According to PBE0, LiAgSe (P4/nmm) (-2% isotropic strain within the (001) plane) has a calculated smallest valence-to-conduction band gap at the same k-point of 2.664 eV.

According to HSE06@PBE, Ge$_{2}$SiN$_{4}$ (P2$_{1}$/m) (uniaxial strain ε = -2% along [100]) has a calculated bandgap energy of 4.25 eV.

At the PBEsol level, Zr$_{2}$CN (P4/mmm) (constrained to the Ti$_{2}$CN lattice) shows a mean NN distance of 2.124 angstrom and a mean Zr-site bond distance (CN = 6) of 2.124 angstrom.

At the PBEsol level, a 2D sheet of PtSe$_{2}$ (biaxial in-plane strain ε = +4.8%) shows a strain energy per atom of 50.59 meV atom⁻¹ and an average in-plane stress σ$_{2D}$ (+ tensile, − compressive) of 3.992 N/m.

According to PET-MAD-S 1.6 (machine-learned potential), SnSi$_{3}$C$_{2}$Ge$_{2}$ (P3m1) has a Voigt–Reuss–Hill shear modulus of 59.18 GPa, a modulus of elasticity (Hill average) of 149.8 GPa, an elastic stiffness c11 of 185.2 GPa, an elastic stiffness c12 of 61.91 GPa, an elastic stiffness c13 of 55.01 GPa and an elastic stiffness c33 of 252.0 GPa.

According to PBE, CdHgZnS$_{3}$ (P3m1) has an effective mass of electrons of 0.07 mₑ.

At the r2SCAN level, LiCrGe3O8 (Pc) shows a maximum local spin moment of 2.830 μB.

At the PBE level, Mn$_{3}$GaN (Pm-3m) (biaxially strained by +1.5% in the (001) plane, cell otherwise fixed) shows a DOS within ~0.2 eV of E$_{F}$ of 0.776 states/eV per atom, a spin polarization P close to the Fermi level of -28.21 %, a maximum local spin moment of 1.113 μB, a strain energy per atom of 8.236 meV atom⁻¹ and an average of the two in-plane principal stresses (tension taken as positive) of 7.709 GPa. When unstrained Mn3GaN (cubic, Pm-3m) is measured, the ordered moment is 2.34 μB (for Mn, 4.2 K).

According to PET-MAD-S 1.6 (machine-learned potential), ordered AlAs$_{0.75}$Sb$_{0.25}$ (Pmm2) has a bulk modulus B of 62 GPa.

According to PBEsol, Mn3SnC (Pm-3m) (+2.4% biaxial strain in the (111) plane) has a magnetic moment per atom of 0.64 μ_B/atom. When unstrained Mn3SnC (perovskite, Pm-3m) is measured, the saturation moment per atom is 0.42 μB (ferromagnetic, per Mn atom).

According to PBE, ordered Mg$_{0.5}$Zn$_{0.5}$O (R3m) (-1.5% isotropic strain within the (0001) plane) has a lowest Γ-point phonon frequency excluding acoustic modes (imaginary reported as negative) of 113.1 cm^-1, an average ε$_{∞}$ of 3.789 and a long-wavelength refractive index n$_{∞}$ averaged over polarisation directions of 1.947.

According to PBE, CO$_{2}$ (P3$_{2}$21) (external pressure of 7.5 GPa) has a V/N of 7.1 A^3/atom. In the lab, CO2 (Pa-3) at ambient pressure shows a volume of 14.82 Å³/atom (150 K, diffraction).

According to PBE+D3(BJ), monoclinic RbK5Br6 (C2/m, #12) has a calculated bandgap energy of 4.51 eV.

According to HSE06@PBE, cubic GaN has a calculated smallest valence-to-conduction band gap at the same k-point of 2.737 eV. Experimentally, it has a band gap of 3.23 eV (zincblende, direct, modulated photoreflectance).

At the PBE level, Au$_{2}$In$_{5}$ (I4/mmm) (external pressure of 8 GPa) (remark: doubtful) shows a DOS within ~0.2 eV of E$_{F}$ of 0.393 states/eV per atom.

At the PBEsol level, Sc4C3N (Pm-3m) shows a DOS within ~0.2 eV of E$_{F}$ of 0.585 states/eV per atom.

At the LDA level, Pb$_{7}$S$_{6}$Se (R3m) (remark: doubtful: it relaxed to a cell whose proportions differ from the given one's by over 8%) shows a formation energy from the elements of -0.35 eV atom⁻¹.

According to PBEsol, Cr$_{3}$MnSe$_{4}$ (P2/m) (remark: not the ground state) has a magnetic moment per atom of 1.79 μ_B/atom.

According to r2SCAN, double perovskite Sr2CuTeO6 (+0.8% biaxial strain in the (001) plane) has a magnetic moment per atom of 0.10 μ_B/atom.

At the PET-OMAD-S (machine-learned potential) level, NaAlO2 (Fd-3m) shows a V/N of 15.8 A^3/atom.

According to SevenNet-l3i5 (machine-learned potential), InAlPSb (P-4m2) (-3% axial strain along [100] at fixed cross-section) has a strain energy per atom of 7.007 meV atom⁻¹ and a tension-positive uniaxial stress of -2.724 GPa.

At the PBE level, CoIrNiAl (Pmmm) shows a DOS within ~0.2 eV of E$_{F}$ of 1.208 states/eV per atom, an average band velocity magnitude at E$_{F}$ of 2.538 10⁵ m/s, a spin polarization P close to the Fermi level of -28.48 % and a maximum local spin moment of 1.084 μB.

At the PET-OMAD-S (machine-learned potential) level, ScGaAlN$_{3}$ (P3m1) shows a V/N of 9.6 A^3/atom.

At the GLLB-SC level, GaAl$_{2}$N$_{3}$ (P3m1) (+3% isotropic strain within the (0001) plane) shows a calculated bandgap energy of 4.08 eV. Measurements on GaAl2N3 (alloy, P63mc) find a band gap of 4.87 eV (film, optical transmittance and reflectance).

According to PBEsol, Na$_{2}$Mg$_{2}$CS (P4mm) has a harmonic average of the effective mass of holes over crystal directions of 0.951 mₑ.

According to GFN1-xTB (tight binding), wurtzite InAs (P63mc) has a V/N of 28.1 A^3/atom. Experimentally, InAs (F-43m) has a volume of 27.79 Å³/atom (diffraction).

According to r2SCAN+rVV10, CrBr2 (C2/m) (at 6 GPa) (remark: not the ground state) has a maximum local spin moment of 3.501 μB.

According to r2SCAN+D3(BJ), H$_{12}$CuGeN$_{2}$O$_{6}$ (P-1) (constrained to the H$_{12}$CuSnN$_{2}$O$_{6}$ lattice) has an effective mass of electrons of 3.45 mₑ.

At the PBE level, LaBiTi$_{2}$O$_{6}$ (P4/mmm) shows a calculated bandgap energy of 0.00 eV.

At the MACE-MPA-0 (machine-learned potential) level, CoAg$_{2}$Cu$_{2}$ (R3m) shows an elastic stiffness c44 of 33.42 GPa, a ν$_{H}$ of 0.344, a v$_{L}$ (polycrystal) of 4.301 km/s, a polycrystalline shear wave velocity of 2.100 km/s and a Debye temperature Θ$_{D}$ from the average sound velocity of 288.6 K.

At the HSE06@PBE level, hexagonal BN (uniaxial strain ε = +0.8% along [11-20]) shows a calculated smallest valence-to-conduction band gap at the same k-point of 4.780 eV. Experiment gives BN (hexagonal (h-BN), P63/mmc) a smallest direct gap of 6.45 eV (film, doped, 300 K, photocurrent excitation spectroscopy).

At the SevenNet-l3i5 (machine-learned potential) level, GdYTe$_{2}$ (P-6m2) shows an elastic stiffness c44 of 35.04 GPa, a ν$_{H}$ of 0.316, a v$_{L}$ (polycrystal) of 3.647 km/s, a polycrystalline shear wave velocity of 1.891 km/s and a Debye temperature Θ$_{D}$ from the average sound velocity of 202.3 K.